tetragonal B<sub>2</sub>Rh<sub>4</sub>Sn in I4/mcm; r2SCAN; bulk modulus B 193 GPa; rigidity modulus 63 GPa; Young's modulus (Y) 171 GPa
normal spinel dimagnesium titanate; r2SCAN; bulk modulus B 167 GPa; rigidity modulus 89 GPa; Young's modulus (Y) 226 GPa [measured: bulk modulus 152 GPa (cubic inverse spinel, ultrasonic measurements)]
tetragonal BeF<sub>5</sub>Lu in P4/n; r2SCAN; bulk modulus B 27 GPa; rigidity modulus 27 GPa; Young's modulus (Y) 60 GPa
rock-salt scandium monoselenide in Fm-3m; r2SCAN; bulk modulus B 89 GPa; rigidity modulus 45 GPa; Young's modulus (Y) 115 GPa
C40 NbSi2 in P6222; r2SCAN; bulk modulus B 184 GPa; rigidity modulus 151 GPa; Young's modulus (Y) 356 GPa [measured: bulk modulus 191.5 GPa (single crystal, resonant ultrasound spectroscopy), shear modulus 153.2 GPa (single crystal, resonant ultrasound spectroscopy), Young's modulus 362.8 GPa]
tetragonal trilithium vanadate in I-42m; r2SCAN; bulk modulus B 71 GPa; rigidity modulus 39 GPa; Young's modulus (Y) 99 GPa
MgZr3N4 in Pm-3m; r2SCAN; bulk modulus B 245 GPa; rigidity modulus 176 GPa; Young's modulus (Y) 425 GPa
tetragonal AgLuTe<sub>2</sub> in P-42<sub>1</sub>m; r2SCAN; bulk modulus B 49 GPa; rigidity modulus 24 GPa; Young's modulus (Y) 62 GPa
rhombohedral F<sub>6</sub>Na<sub>3</sub>Tl in R3; r2SCAN+rVV10; bulk modulus B 48 GPa; rigidity modulus 18 GPa; Young's modulus (Y) 49 GPa
triclinic AsCs<sub>2</sub>GeSb in P-1; r2SCAN+rVV10; bulk modulus B 16 GPa; rigidity modulus 8 GPa; Young's modulus (Y) 20 GPa
trigonal S<sub>4</sub>Se<sub>2</sub>Sn<sub>3</sub> in P-3m1; r2SCAN+rVV10; bulk modulus B 34 GPa; rigidity modulus 21 GPa; Young's modulus (Y) 52 GPa
monoclinic B<sub>2</sub>F<sub>7</sub>Rb in C2; r2SCAN+rVV10; bulk modulus B 14 GPa; rigidity modulus 4 GPa; Young's modulus (Y) 12 GPa